DFT results

PET-OMat-S (machine-learned potential) predicts that δ′-Ti2N (+2% biaxial strain in the (001) plane) has a strain energy of 13.57 meV per atom and an average in-plane stress (σxx + σyy)/2 (tensile > 0) of 7.970 GPa. DFT-HSE06 gives scheelite-type BaMoO4 (space group #88) (+2.4% uniaxial strain along [100], other dimensions held) a calculated direct band gap of 5.555 eV. Experimentally, BaMoO4 (I41/a) has an optical gap of 4.43 eV (at an unstated temperature, by optical absorption, on a single crystal).